At the MACE-MPA-0 (machine-learned potential) level, Co2 Ir1 Ni1 (space group P4/mmm, tetragonal) (at 8 GPa) shows a volume per atom of 11.7 Å3/atom.

At the GGA-PBEsol level, Ge1 Ni1 Si1 Ti1 (space group Pm, monoclinic) shows a volume per atom of 14.0 Å3/atom.

At the PET-OMat-S (machine-learned potential) level, SrRuO3 (space group P4/mmm) shows a volume per atom of 12.5 Å3/atom. Measurements on SrRuO3 (Pnma) find a volume of 12.08 Å³/atom (diffraction).

At the SevenNet-0 (machine-learned potential) level, Cd1 O3 Zn2 (space group P3m1, trigonal) shows a volume per atom of 13.8 Å3/atom.

At the PBE+D3(BJ) level, S4 W1 Zr1 (space group P-6m2, hexagonal) shows a volume per atom of 19.3 Å3/atom.

According to GGA-PBEsol, Ga1 N3 Sc1 Y1 (space group Cm, monoclinic) (ε_biax = -3% in the (001) plane) has a volume per atom of 11.3 Å3/atom.

According to PET-OMAD-S+D3(BJ) (machine-learned potential), ordered MoSeTe0.25S0.75 (space group Cm, monoclinic) has a volume per atom of 18.4 Å3/atom.

At the SCAN level, Bi1 Na2 O6 Sb1 (space group R3, rhombohedral) (ε_biax = -1% in the (0001) plane) (remark: doubtful: the cell isn't fully relaxed) shows a volume per atom of 13.3 Å3/atom.

At the PBE+U level, Fe3 Na4 O6 Tl2 (space group C2/c, monoclinic) shows a volume per atom of 15.9 Å3/atom.

According to LAK, As2 K1 (space group Fd-3m, cubic) has a volume per atom of 24.6 Å3/atom.

At the MACE-MPA-0 (machine-learned potential) level, ordered Ge0.5Si0.5O2 (space group Pmn21, orthorhombic) shows a volume per atom of 8.9 Å3/atom.

At the r²SCAN level, ordered In0.2Al0.8Sb (space group R3m, rhombohedral) shows a volume per atom of 30.6 Å3/atom.